DFT results

formula	space group	system	theory	remark	result	measured
ringwoodite (Mg2O4Si)	-	-	MACE-MPA-0 (machine-learned potential)	without LO-TO splitting	highest phonon wavenumber at q = 0 (without LO–TO splitting) 770 1/cm	highest zone-centre phonon = 834 cm⁻¹ (Raman)
ordered W0.5Mo0.5Ge0.5Si1.5	Pm	under biaxial strain of +2% in the (001) plane	DFT (PBEsol)	-	near-Fermi-level density of states (DOS, window half-width ≈ 0.4 eV) 0.150 states/eV per atom; energy relative to the unstrained structure 15.62 meV/atom; direction-averaged in-plane stress σ_ip (positive for tension) 8.971 GPa	-
PtS4Zr	P2/m	ε_[010] = -4.5%, uniaxial	PBE+D3(BJ)	doubtful	reciprocal of the direction-averaged inverse hole effective mass 0.884 mₑ	-
CN3V4	Pm-3m	ε_[001] = -3.6%, uniaxial	LAK	-	computed bandgap 0.0 eV	-
ordered Ta0.5Nb0.5P	Imm2	-	revPBE	-	minimum optical phonon frequency ω_min at the Γ point (imaginary modes negative) 152.7 1/cm	-
ordered AlTe0.25Se0.5S0.25	P3m1	constrained to the Ga4TeSe2S lattice	DFT-LDA	-	computed bandgap 0.7 eV	-
Fe2Co3Ni3	Fmmm	-	PET-OMat-S (machine-learned potential)	without LO-TO splitting	highest phonon wavenumber at q = 0 (without LO–TO splitting) 301 1/cm	-
ordered Sr0.5Ca0.5SnO3	Fm-3m	-	DFT (PBEsol)	doubtful	reciprocal of the direction-averaged inverse hole effective mass 0.983 mₑ	-
Ag2Te	I4/mmm	-	DFT (PBEsol)	-	ΔE relative to P21/c 71.55 meV/atom	-
ordered Sn0.25Ge0.75	P-3m1	under biaxial strain of -1.6% in the (0001) plane	DFT-LDA	-	volume 24 Å³/atom	-
BiFe2O6Sc	R3	FM ordering	DFT (PBEsol)	-	formation energy -1.8 eV atom⁻¹	-
ordered ZnSe0.5S0.5	P-4m2	under biaxial strain of +2% in the (001) plane	PBE+D3(BJ)	-	energy relative to the unstrained structure 3.672 meV/atom; direction-averaged in-plane stress σ_ip (positive for tension) 1.521 GPa	-
CHfN2W2	P3m1	-	SevenNet-0 (machine-learned potential)	doubtful: it relaxed to a cell whose proportions differ from the given one's by over 8%	volume 11 Å³/atom	-
GaAlAsSb	R3m	+3% shear strain between [1-100] and [11-20]	DFT (PBEsol)	-	computed E_g (direct) 0.251 eV	-
ordered CuS0.5Se0.5	R-3m	-	DFT (PBEsol)	-	volume 15 Å³/atom	-
ordered Ga0.625Al0.375N	Cm	ε_[001] = -2%, uniaxial	PET-OMat-S (machine-learned potential)	-	volume 11 Å³/atom	-
O6Si2Sn	C222	constrained to the TiSi2O6 lattice	DFT (PBE)	without LO-TO splitting	highest phonon wavenumber at q = 0 (without LO–TO splitting) 1193 1/cm	-
NiVP2O8	P21/m	-	PBE+U	-	net magnetic moment μ 0.1 μ_B/atom	-
Sb2Si2O7	Fd-3m	-	SevenNet-0 (machine-learned potential)	-	bulk modulus K 233 GPa	-
AlAs4B3	Pmm2	-	PBE+D3(BJ)	-	volume 19 Å³/atom	-
ordered AlAs0.5Sb0.5	R3m	under biaxial strain of -1% in the (11-20) plane	r2SCAN+rVV10	-	computed bandgap 0.9 eV	-
Cu2Sb-type AsFe2	-	under biaxial strain of +0.75% in the (001) plane	PET-OMat-S (machine-learned potential)	-	energy relative to the unstrained structure 0.727 meV/atom; direction-averaged in-plane stress σ_ip (positive for tension) 1.152 GPa	-
Cu4KSe3	P4/mmm	ε_[100] = -1.2%, uniaxial	r2SCAN meta-GGA	-	volume 19 Å³/atom	-
MgSnN2	R3m	+3% biaxial strain in the (11-20) plane, other dimensions held	DFT (PBEsol)	-	mean nearest-neighbor separation 2.072 Å; d_min(Mg–first shell) 2.097 Å; longest Mg bond length in the first coordination shell 2.234 Å	-